| compound | space group | system | theory | remark | result | measured |
|---|---|---|---|---|---|---|
| SrBe2PAs | I4mm | - | MN12-SX | - | calculated energy gap 1.08 eV | - |
| tetragonal V2MoPd | P4/mmm, no. 123 | - | vdW-DF2 | - | formation energy per atom -0.10 eV/atom | - |
| hexagonal Zr3Ti3Ge2As | P-62m, no. 189 | +2% biaxial strain in the (0001) plane | PET-MAD-S 1.6 (machine-learned potential) | - | E_strain 7.870 meV per atom; mean in-plane stress (negative in compression) 3.322 GPa | - |
| tetragonal ordered In0.5Ga0.5 | P4/mmm, no. 123 | - | DFT-LDA | doubtful | average Fermi velocity 15.16 10⁵ m/s | - |
| monoclinic KTlPdCl3Br | Pm, no. 6 | - | rVV10 | - | average electron effective mass 0.80 m_0 | - |
| rhombohedral ordered In0.25Ga0.75Sb | R3m, no. 160 | - | DFT-LDA | - | lowest zone-center optical phonon frequency (negative if imaginary) 31.25 cm⁻¹ | - |
| cubic TiMoNbIr | F-43m, no. 216 | - | r2SCAN meta-GGA | - | electron-phonon coupling constant λ 0.416; electron MFP at room temperature 8.570 nm | - |
| triclinic ordered In0.5Ga0.5S0.5Te0.5 | P1, no. 1 | - | SCAN+rVV10 | - | atomic volume 27.9 Å^3/atom | - |
| trigonal BaMgPd2Cd2 | P-3m1, no. 164 | - | PET-OMAD-S (machine-learned potential) | - | bulk modulus B0 55 GPa | - |
| monoclinic AgHgPS4 | Pc, no. 7 | - | r2SCAN meta-GGA | - | reciprocal of the direction-averaged inverse hole effective mass 0.884 m_0 | - |
| trigonal NbTa2Mo6 | P-31m, no. 162 | - | HSE06 hybrid DFT | - | average DOS within approximately ±0.2 eV of the Fermi level 0.407 states/eV per atom | - |
| tetragonal Ta2Co | I4/mcm, no. 140 | +2% biaxial strain in the (110) plane | EAM (force field) | - | atomic volume 16.1 Å^3/atom | unstrained Ta2Co (I4/mcm): volume = 15.49 Å³/atom (diffraction) |
| tetragonal TaAgGa2 | P4/mmm, no. 123 | - | r2SCAN meta-GGA | without LO-TO splitting | highest phonon wavenumber at q = 0 (without LO–TO splitting) 208 cm⁻¹ | - |
| monoclinic In6SbAs5 | Cm, no. 8 | - | HSE06 hybrid DFT | doubtful | calculated minimum direct energy gap 0.297 eV | - |
| tetragonal BaSrCa2Sb2O | I4mm, no. 107 | -2.4% biaxial strain in the (001) plane | rSCAN | - | atomic volume 28.5 Å^3/atom | - |
| cubic SrPdF6 | Fm-3m, no. 225 | - | HSE06 hybrid DFT | - | formation energy per atom -2.42 eV/atom | - |
| trigonal InGa4AlN6 | P3m1, no. 156 | - | PET-OMAD-S (machine-learned potential) | - | elastic stiffness constant C44 76.08 GPa; Poisson's ratio (Voigt–Reuss–Hill average) 0.274; hardness (Vickers, empirical estimate) 13.62 GPa; longitudinal sound speed in the polycrystalline material 7.027 km s⁻¹; shear sound speed (polycrystalline) 3.918 km s⁻¹; Debye temperature from elastic constants 569.1 K | - |
| monoclinic HfO2 | - | +1.12% shear strain between [001] and [010] | r2SCAN meta-GGA | - | εs 17.7 | unstrained HfO2 (monoclinic, P21/c): static permittivity = 17 |
| trigonal BaLaCu2As2 | P-3m1, no. 164 | - | PET-OMat-S (machine-learned potential) | - | lowest zone-center optical phonon frequency (negative if imaginary) 72.00 cm⁻¹ | - |
| hexagonal PdNiAs | P-62m, no. 189 | - | r2SCAN meta-GGA | - | average DOS within approximately ±0.2 eV of the Fermi level 0.612 states/eV per atom | - |
| trigonal CsZnBiF6 | P312, no. 149 | -1.5% biaxial strain in the (10-10) plane | r2SCAN meta-GGA | - | atomic volume 20.7 Å^3/atom | - |
| trigonal ordered LiTaSe0.5S1.5 | P3m1, no. 156 | +0.75% uniaxial strain along [1-100] | HISS | - | calculated energy gap 1.18 eV | - |
| monoclinic HfSnS4 | C2/m, no. 12 | - | rev-vdW-DF2 | - | formation energy per atom -1.07 eV/atom | - |
| tetragonal BaMn2PAs | I4mm, no. 107 | - | r2SCAN meta-GGA | doubtful | lowest zone-center optical phonon frequency (negative if imaginary) 93.04 cm⁻¹ | - |